Computed values

Formula	Space group	System	Method	Remark	Result	experiment
orthorhombic SnAlNi2Cu3Ag	Pmm2	superlattice, 2/2 stacking	SevenNet-l3i5 (machine-learned potential)	-	volume per atom 13.8 Å3/atom	-
PbSb2Te4	-	sheet, two monolayers stacked with a 180° twist, tellurium above antimony	DFT-PBE	-	calculated lowest direct bandgap 0.455 eV	-
Sb2SeTe2	-	sheet, parallel bilayer, Se over a deeper Te site of the adjacent layer	HSE06@PBE	-	calculated Eg 0.60 eV	-
rhombohedral InScB2O6	R32	superlattice, 2/2 stacking	DFT-PBEsol	-	average electron effective mass 0.62 m_e	-
orthorhombic Hf2LaRbO6	Amm2	-	DFT-PBE	-	volumetric mass density 7.882 g cm⁻³; mean nearest-neighbour distance 2.201 Å; lattice parameter along the a axis 8.311 Å; unit-cell parameter b 5.842 Å; lattice constant c 5.879 Å; Hf–neighbour distance averaged over the 6 closest atoms 2.088 Å	-
Y2TlInO2Se2	Pmm2	1 + 1 superlattice	DFT-PBE	-	ΔEf -1.64 eV/atom	-
rhodochrosite (MnCO3)	R-3c	-	CHGNet 0.3.0 (machine-learned potential)	not the ground state	volume per atom 10.8 Å3/atom	volume 10.29 Å³/atom (295 K, diffraction)
tetragonal AlCo2Ti	P4/mmm	-	EAM (force field)	-	volume per atom 13.9 Å3/atom	-
monoclinic Zn3Hg2CdSe3S3	Cm	superlattice, 1/1 stacking	Stillinger-Weber (force field)	-	B0 69 GPa	-
trigonal Zn3CdSe2Te2	P3m1	-	DFT (r2SCAN)	-	reciprocal of the direction-averaged inverse hole effective mass 0.301 m_e	-
monoclinic ordered Zr0.5Ti0.5Si	P21/m	superlattice, 2/2 stacking	DFT-PBEsol	-	ΔEf -0.91 eV/atom	-
tetragonal ordered Hf0.75Ti0.25	P4/mmm	-	DFT-PBE	-	volume per atom 21.2 Å3/atom	-
rhombohedral GaAlInScO6	R3	superlattice, 1/1 stacking	DFT-PBE	-	volumetric mass density 5.420 g cm⁻³; mean nearest-neighbour distance 1.965 Å; lattice parameter along the a axis 5.217 Å; lattice constant c 13.75 Å; In–neighbour distance averaged over the 6 closest atoms 2.209 Å; Sc–neighbour distance averaged over the 6 closest atoms 2.135 Å	-
zinc-blende GaN	-	-	DFT-PBE	-	average electron effective mass 0.14 m_e	electron mass 0.15 m_e (zincblende, band edge)
hexagonal NiFeSeTe	P-6m2	superlattice, 4/4 stacking	DFT-PBE	-	ΔEf -0.08 eV/atom	-
monoclinic ZnAgCo2	C2/m	-	DFT-PBE	-	total magnetic moment per atom 0.76 Bohr magnetons per atom	-